Task: estimate the BEEF-vdW result for CuGeNS (P63mc, no. 186).
Answer: mean atomic volume 21.7 Å^3/atom

Task: estimate the DFT-PBEsol result for CsNa2Bi (Pmmn).
Answer: mean atomic volume 39.9 Å^3/atom

Q: What does DFT-HSE06 give for Cs2HgSnSe4 (I-4)?
A: The mean atomic volume is 37.2 Å^3/atom.

Task: estimate the DFT-PBEsol result for Sr2WO5 (C2/c, no. 15) ((001) biaxial strain, ε = -2.4%).
Answer: mean atomic volume 14.0 Å^3/atom

Task: estimate the DFT (LDA) result for ZrTiGeS6 (P3m1, no. 156).
Answer: mean atomic volume 18.7 Å^3/atom

Task: estimate the DFT (LDA) result for MnPtAg (I4mm, no. 107).
Answer: mean atomic volume 14.7 Å^3/atom

Q: What does WC give for AgF3 (P6322)?
A: The mean atomic volume is 13.7 Å^3/atom.

Q: What does DFT-HSE06 give for HfPd3 (Pm-3m, no. 221)?
A: The mean atomic volume is 15.8 Å^3/atom.
In the lab, HfPd3 (P63/mmc) shows a volume of 15.57 Å³/atom (diffraction).

Q: What does DFT-r2SCAN give for FePtNi10 (C2/m, no. 12) (-1.6% axial strain in the [010] direction)?
A: The mean atomic volume is 11.1 Å^3/atom.

Q: What does DFT-r2SCAN give for BaAlGaB2O7 (R3, no. 146)?
A: The mean atomic volume is 15.2 Å^3/atom.

Q: What does DFT-r2SCAN give for CdHg5S2Se4 (P1, no. 1)?
A: The mean atomic volume is 28.2 Å^3/atom.

Task: estimate the DFT (LDA) result for Ca2SbH (P4/nmm, no. 129).
Answer: mean atomic volume 21.3 Å^3/atom